Formula; Symmetry; Case; Method; Volume per atom [Å³ per atom]; observed
Au₂Pd₆W; C2/m; -; MACE-MPA-0 (machine-learned potential); 15.8; -
HgN₂Sc₆Zn; R32; -; PET-OMat-S (machine-learned potential); 17.4; -
Mg₂STe; P4̄m2; -; MS0; 27.8; -
CoGeZr; Pnma; +1% biaxial strain in the (001) plane; HSE; 15.4; -
Al₃Ga₃Ir₂Rh₄; Pmmm; -; HSE; 13.4; -
NiAs-type baria; -; at 12 GPa; rigid-ion Morse (force field); 17.9; -
Hg₂SeTe₂Zn; P3m1; at 6 GPa; MACE-MPA-0 (machine-learned potential); 28.9; -
Al₄Co₅Cu; P4/mmm; -; r²SCAN; 11.2; -
CsZnP; P-6m2; -0.8% uniaxial strain along [1-100]; PET-OMAD-S (machine-learned potential); 27.1; -
Ag₅AlZn₄; P4/mmm; -; PET-OMAD-S (machine-learned potential); 15.3; -
CaGe₂NiSn; I4mm; -; SevenNet-l3i5 (machine-learned potential); 20.5; -
α-gallium sesquioxide; -; -1.2% biaxial strain in the (10-10) plane; HSE; 9.5; unstrained Ga2O3 (C2/m): volume = 10.44 Å³/atom (273 K, diffraction)